Simulation summary

formula & symmetry & case & functional & result & observed \\
\hline
trigonal Bi$_3$TeS$_2$ & P-3m1 & - & Meep, on r2SCAN+D4 & polarization extinction ratio (PER) of the wire grid at 193 nm 4.1 dB; transmission of the wire grid at 193 nm 18 % & - \\
Zr8O3N2 & C2/m & - & r2SCAN & average volume per atom 14.8 Å^3/atom & - \\
MgAl2O4 & R3m & temperature: 300 & Boltzmann equation in the hybrid HSE06 & average lattice thermal conductivity at 300 K (HSE06) 25.28 W/(m K); lattice thermal conductivity along the least conductive direction at 300 K (BTE, HSE06) 24.98 W/(m K); anisotropy factor κ$_{lat}$(max)/κ$_{lat}$(min) at T = 300 K from the BTE with the HSE06 hybrid functional 1.04; avg. phonon linewidth/frequency (300 K, BTE, HSE06) 0.85 %; relative coherence contribution to the lattice thermal conductivity at 300 K (BTE, HSE06) 2.50 % & MgAl2O4 (spinel, Fd-3m): thermal conductivity 0.15 W/(cm K) (single crystal, 298 K) \\
Ag2CuMnO4 & C2/m & temperature: 300, grain: 20 & r2SCAN+U & 4-phonon to total scattering rate ratio τ$_{4ph}$⁻¹/τ$_{tot}$⁻¹ for heat-carrying modes (phonon BTE, r2SCAN+U, 300 K) 16.6 %; mean free path at which the normalized cumulative κ$_{ph}$ reaches 0.5 at 300 K in r²SCAN+U BTE calculations 31.1 nm & - \\
wolframite-type scandium tantalate & P2/c & - & phonons at Γ and the response to a field (r2SCAN) & zero-frequency dielectric constant ε(0) given to AMSET 22.4; effective polar optical phonon energy 83 meV & - \\
Y12Ni6Cd & Im-3 & - & r2SCAN & average volume per atom 24.2 Å^3/atom & - \\
rhombohedral Ni$_2$AgSi$_4$ & R-3m & - & r2SCAN & density ρ 5.64 g/cm^3; decomposition energy (negative if stable) 56 meV/atom; cohesive energy E$_c$ 4.64 eV per atom; N(E$_F$) 0.22 per eV per atom & - \\
orthorhombic Sr$_3$Pd$_2$Sn$_7$ & Cmmm & - & r2SCAN & average volume per atom 27.1 Å^3/atom & - \\
tetragonal Fe$_{13}$Co$_3$ & P4/mmm & - & r2SCAN & highest magnetic moment on any atom 2.84 μB; saturation magnetization 2.51 T; spin polarization ratio at the Fermi energy (absolute value) 48 %; ferromagnetic stabilization energy relative to the lowest competing magnetic order 197 meV per magnetic atom & - \\
tetragonal CdIn$_2$SnAs$_4$ & I-42m & temperature: 300, mass of: Sn, mass: 72.6 & Boltzmann equation in r2SCAN+rVV10, with Sn's mass set to 72.6 & mean relative phonon linewidth at 300 K (BTE, r2SCAN, one element's mass changed) 1.26 %; off-diagonal share of the phonon thermal conductivity at 300 K from r2SCAN Boltzmann transport with one atomic species assigned a different mass 0.79 %; relative weight of four-phonon processes in the scattering of heat-conducting phonons at 300 K after changing the mass of one atomic species (r2SCAN Boltzmann transport) 18.9 %; Λ$_{50}$ at 300 K (phonon BTE, r2SCAN, mass of one element changed) 345.6 nm & - \\
alpha-stannous tungstate & - & - & r2SCAN & bulk elastic modulus 82 GPa & bulk modulus 73.6 GPa (synchrotron powder XRD in a diamond-anvil cell) \\
SrW2O6 & Pnma & - & r2SCANh & magnetic moment 0.11 μ_B/atom & - \\